With r2SCAN+D3(BJ), we obtain for SnZnCa2N (#123) a formation energy per atom of -0.69 eV/atom.

Calculations on LaSH (#187) with DFT (LDA) yield a formation energy per atom of -1.74 eV/atom.

With DFT (LDA), we obtain for Bi2InSbTe6 (Cm) a formation energy per atom of -0.19 eV/atom.

Calculations on In3AlPAs3 (#8) with PET-OMat-S (machine-learned potential) yield a formation energy per atom of -0.06 eV/atom.

With r2SCAN+D4, we obtain for InSbO3 (Pna21) (remark: doubtful: it includes the strain energy of another functional's geometry) a formation energy per atom of -1.53 eV/atom.

Calculations on CdTlNaTe2 (#12) with rev-vdW-DF2 (remark: doubtful: it includes the strain energy of another functional's geometry) yield a formation energy per atom of -0.51 eV/atom.

With rVV10, we obtain for BiSeI (P63mc) a formation energy per atom of -0.60 eV/atom. Experimentally, BiSeI (Pnma) has a formation enthalpy of -102.7 kJ/mol (powder, 298 K, EMF of concentration cells).

Calculations on InNbTi2 (#123) with SOGGA11 yield a formation energy per atom of -0.16 eV/atom.

With SevenNet-0 (machine-learned potential), we obtain for Mn4MgSe2Te3 (#119) a formation energy per atom of -0.39 eV/atom.

With r2SCAN+D3(BJ), we obtain for BiSbTe5 (#8) a formation energy per atom of -0.02 eV/atom.

With PET-OMat-S (machine-learned potential), we obtain for Rh2CuIn3 (Cmmm) a formation energy per atom of -0.23 eV/atom.

With DFT-PBEsol, we obtain for Ga3In4Sb7 (#160) a formation energy per atom of -0.07 eV/atom.